{"compound": "NbTi3O8", "space_group": "C2/m", "system": "-1.2% biaxial strain in the (001) plane", "method": "DFT (PBE)", "highest spin moment of any atom [μ_B]": 0.000, "E_strain [meV atom⁻¹]": 3.014, "mean biaxial stress (tension positive) [GPa]": -3.472}
{"compound": "MnCoC2O6", "space_group": "R-3", "method": "DFT (PBEsol)", "lowest optical phonon frequency at Γ (imaginary shown as negative) [1/cm]": 154.2}
{"compound": "Li2TaNbO6", "space_group": "C2", "method": "SevenNet-l3i5 (machine-learned potential)", "lowest optical phonon frequency at Γ (imaginary shown as negative) [1/cm]": 60.57}
{"compound": "layered LiCrO2", "method": "DFT (PBE)", "remark": "not the ground state; doubtful: it includes the strain energy of another functional's geometry", "formation energy per atom [eV/atom]": -2.14}
{"compound": "TiTa2Co9", "space_group": "P4/mmm", "method": "LAK", "DOS near E_F (about ±0.4 eV) [states/eV per atom]": 0.752}
{"compound": "NbBiCl", "space_group": "P3m1", "method": "optB88-vdW", "formation energy per atom [eV/atom]": -0.53}
{"compound": "SbFeO3", "space_group": "R3m", "method": "revTPSS", "remark": "not the ground state", "net spin moment [μ_B/atom]": 0.68}
{"compound": "tetragonal BaTiO3", "space_group": "P4mm", "system": "-3.6% biaxial strain in the (001) plane, other dimensions held", "experiment": "BaTiO3 (P4mm): band gap = 3.2 eV (undoped)", "method": "RPBE", "calculated bandgap energy [eV]": 1.86}
{"compound": "lonsdaleite (C)", "system": "+2% biaxial strain in the (0001) plane, other dimensions held", "experiment": "unstrained C (diamond, Fd-3m): smallest direct gap = 7.3 eV", "method": "GW (G₀W₀@PBE)", "calculated smallest direct gap [eV]": 6.354}
{"compound": "WMoO4", "space_group": "P-6m2", "method": "PBE+D3(BJ)", "conduction-band effective mass [m0]": 0.65}
{"compound": "TiBiO3", "space_group": "Pm-3m", "method": "PET-OMat-S (machine-learned potential)", "bulk modulus B_0 [GPa]": 179}
{"compound": "MgSeO4", "space_group": "Cmcm", "method": "DFT (PBEsol)", "calculated bandgap energy [eV]": 2.96}
{"compound": "TiNiAl2", "space_group": "I4/mmm", "method": "DFT (PBEsol)", "net spin moment [μ_B/atom]": 0.01}
{"compound": "MnFePtNi", "space_group": "Pmmm", "system": "+3% uniaxial strain along [001], other dimensions held", "method": "DFT (PBEsol)", "nearest-neighbor distance averaged over all atoms [Å]": 2.581, "minimum first-shell distance around Pt [Å]": 2.581, "maximum distance from Pt to its first-shell neighbors [Å]": 2.635}
{"compound": "β-H2CoO2", "system": "+1.6% biaxial strain in the (0001) plane, other dimensions held", "method": "rev-vdW-DF2", "net spin moment [μ_B/atom]": 0.60}
{"compound": "MgAl2TiO6", "space_group": "P4/mmm", "method": "SCAN", "remark": "doubtful", "conduction-band effective mass [m0]": 1.00}
{"compound": "SiO2", "space_group": "I-4", "system": "+1.5% biaxial strain in the (110) plane, other dimensions held", "experiment": "unstrained SiO2 (α-quartz, P3121): band gap = 8.9 eV", "method": "DFT (PBE)", "calculated bandgap energy [eV]": 5.52}
{"compound": "Hg", "space_group": "I4/mmm", "experiment": "Hg (P21/c): volume = 45.13 Å³/atom (diffraction)", "method": "optB88-vdW", "V/N [Å^3/atom]": 28.9}
{"compound": "Sr2SiCO6", "space_group": "R32", "system": "+3% biaxial strain in the (0001) plane, other dimensions held", "method": "HSE06@PBE", "calculated smallest direct gap [eV]": 4.947}
{"compound": "Ba2HfZrP4", "space_group": "P4mm", "system": "-1% biaxial strain in the (001) plane", "method": "DFT (PBEsol)", "V/N [Å^3/atom]": 27.2}
{"compound": "HfSn2S3Se3", "space_group": "Cm", "method": "optB88-vdW", "calculated bandgap energy [eV]": 0.31}
{"compound": "ordered Ge0.5Si0.5O2", "space_group": "Fmmm", "method": "HSE06@PBE", "calculated smallest direct gap [eV]": 6.099}
{"compound": "Ba2RuNbO6", "space_group": "P4/mmm", "system": "+2% uniaxial strain along [110]", "method": "HSE03", "calculated bandgap energy [eV]": 0.00}
{"compound": "Ba2MnMoO6", "space_group": "Fm-3m", "system": "at 4 GPa", "method": "DFT-LDA", "calculated bandgap energy [eV]": 0.00}